Computed values

Within PBEsol, hafnium zirconium niobium nitride (HfZr3NbN5) (#8) is found to have a lattice parameter a of 10.60 Å, a unit-cell edge length b of 3.184 Å and a unit-cell edge length c of 7.801 Å. Within PBE+D3(BJ), gallium sulfide (GaS) (#166) is found to have a lattice parameter a of 3.618 Å and a unit-cell edge length c of 23.11 Å. As measured, it has a = 3.605, c = 23.45 Å (3-layer polytype, powder X-ray diffraction). potassium magnesium antimonide (KMgSb) (#129) was studied in PBEsol, where its lattice parameter a equals 4.781 Å, its unit-cell edge length c equals 8.218 Å, its theoretical density equals 3.274 g/cc, its average nearest-neighbor distance equals 3.141 Å and its average distance from Sb to its 4 nearest neighbors equals 2.915 Å. Experimentally, KMgSb (P4/nmm) has a = 4.812, c = 8.202 Å (diffraction). An In dopant on a Pb site (5-fold site) in lanarkite (Pb2SO5) (25% In) was studied in r2SCAN, where its lattice parameter a equals 13.69 Å, its unit-cell edge length b equals 5.684 Å, its unit-cell edge length c equals 7.001 Å, its mean dopant-site bond length (CN = 5) equals 2.452 Å and its lattice volume change on a per-atom basis equals -1.742 %. lithium oxide (Li2O) (#225) was studied in PBE, where its lattice parameter a equals 4.626 Å, its theoretical density equals 2.004 g/cc, its average nearest-neighbor distance equals 2.003 Å and its shortest interatomic distance equals 2.003 Å. Experimentally, Li2O (Fm-3m) has a = 4.61 Å (fluorite) and a density of 2.01 g/cm³ (fluorite, X-ray). Within r2SCAN, scandium gold germanide (ScAuGe) (#216) is found to have a lattice parameter a of 6.235 Å, a theoretical density of 8.621 g/cc, an average nearest-neighbor distance of 2.700 Å and an average distance from Ge to its 4 nearest neighbors of 2.700 Å. Within PBE, a Ca dopant on an Y site in YSeH (#187) (under +0.5% of biaxial strain in the (0001) plane (on the ordered crystal's own axes), 1 in 8) is found to have a lattice parameter a of 3.863 Å, a unit-cell edge length c of 3.912 Å, a mean dopant-site bond length (CN = 3) of 2.320 Å and a lattice volume change on a per-atom basis of 0.061 %. A C dopant on a N site in a sheet of ZrNBr (1 in 8) was studied in LDA, where its lattice parameter a equals 3.563 Å, its unit-cell edge length b equals 4.092 Å, its thickness t measured between outermost atomic centres equals 5.892 Å, its mean dopant-site bond length (CN = 4) equals 2.149 Å and its relative change in area per atom equals 0.476 %. Within PBEsol, Zn substituting for Ag (site 2 of 3) in Ag3Sb (Pmm2) (under -0.5% of biaxial strain in the (001) plane, 8.33% Zn) is found to have a lattice parameter a of 3.137 Å, a unit-cell edge length b of 4.660 Å, a unit-cell edge length c of 5.151 Å, a mean dopant-site bond length (CN = 12) of 2.988 Å and a lattice volume change on a per-atom basis of 0.294 %. antiperovskite Sr3PbO (#221) was studied in PBEsol, where its lattice parameter a equals 5.115 Å. Experimentally, Sr3PbO (Pm-3m) has a = 5.151 Å (cubic antiperovskite). Within r2SCAN, a Ti dopant on a Ta site in tantalum chromium aluminum carbide (TaCrAlC) (#164) (25% Ti) is found to have a lattice parameter a of 2.970 Å, a unit-cell edge length c of 13.18 Å, a mean dopant-site bond length (CN = 3) of 2.076 Å and a lattice volume change on a per-atom basis of -0.720 %. A N dopant on an O site (next to 2 Ru and 1 W) in tungsten ruthenium oxide (WRuO4) (#65) (under -2% of biaxial strain in the (010) plane ({110} on the underlying tetragonal axes), 1 in 16) was studied in PBE, where its lattice parameter a equals 6.681 Å, its unit-cell edge length b equals 6.961 Å, its unit-cell edge length c equals 2.774 Å, its mean dopant-site bond length (CN = 3) equals 1.909 Å and its lattice volume change on a per-atom basis equals 0.001 %. Within PBEsol, GaAl2P2As (#156) is found to have a lattice parameter a of 3.910 Å and a unit-cell edge length c of 9.579 Å. Within PBE, a P dopant on a C site in Ti3AlC2 MAX phase (8.33% P) is found to have a lattice parameter a of 3.113 Å, a unit-cell edge length c of 18.70 Å, a mean dopant-site bond length (CN = 6) of 2.316 Å and a lattice volume change on a per-atom basis of 2.417 %. ordered Hf0.5Ti0.5O2 (#31) was studied in PBE, where its lattice parameter a equals 3.915 Å, its unit-cell edge length b equals 6.239 Å, its unit-cell edge length c equals 9.311 Å, its theoretical density equals 4.240 g/cc, its average nearest-neighbor distance equals 1.895 Å and its shortest interatomic distance equals 1.799 Å. In the lab, Hf0.5Ti0.5O2 (Pbcn) shows a density of 7.21 g/cm³. Within r2SCAN, a Sn dopant on a Bi site in zinc-blende GaBi (1 in 16) is found to have a lattice parameter a of 6.336 Å, a mean dopant-site bond length (CN = 4) of 2.637 Å and a lattice volume change on a per-atom basis of -0.807 %. An O dopant on a N site in zinc-blende ScN (1 in 16) was studied in PBE, where its lattice parameter a equals 4.893 Å, its mean dopant-site bond length (CN = 4) equals 2.144 Å and its lattice volume change on a per-atom basis equals -0.138 %. Na2HCl (#166) was studied in PBEsol, where its lattice parameter a equals 3.712 Å, its unit-cell edge length c equals 18.25 Å, its theoretical density equals 1.885 g/cc, its average nearest-neighbor distance equals 2.581 Å and its shortest interatomic distance equals 2.530 Å. Within PBE+D3(BJ), a P dopant on a S site (site 1 of 3) in ordered SnS1.5Se0.5 (#156) (1 in 12) is found to have a lattice parameter a of 3.740 Å, a unit-cell edge length c of 11.23 Å, a mean dopant-site bond length (CN = 3) of 2.598 Å and a lattice volume change on a per-atom basis of -2.509 %. InAl2 intermetallic (#164) was studied in PBE, where its lattice parameter a equals 3.052 Å, its unit-cell edge length c equals 7.544 Å, its theoretical density equals 4.606 g/cc, its average nearest-neighbor distance equals 2.926 Å and its shortest interatomic distance equals 2.863 Å. Within PBE, a (0001)-cut slab of lutetium oxide (Lu2O3) (about 12 Å thick) is found to have a lattice parameter a of 3.564 Å, an average nearest-neighbor distance of 2.222 Å and a thickness t measured between outermost atomic centres of 9.957 Å. Ge substituting for B in Sr2MgB2O6 (C2/m) (25% Ge) was studied in PBE, where its lattice parameter a equals 9.261 Å, its unit-cell edge length b equals 5.345 Å, its unit-cell edge length c equals 6.320 Å, its mean dopant-site bond length (CN = 3) equals 1.771 Å and its lattice volume change on a per-atom basis equals 6.006 %. niobium tungsten sulfide (NbWS4) (#160) was studied in PBE+D3(BJ), where its lattice parameter a equals 3.227 Å and its unit-cell edge length c equals 35.44 Å. A F dopant on an O site in cuprite-type Ag2O (#224) (1 in 8) was studied in LDA, where its lattice parameter a equals 4.684 Å, its mean dopant-site bond length (CN = 4) equals 2.157 Å and its lattice volume change on a per-atom basis equals 2.924 %.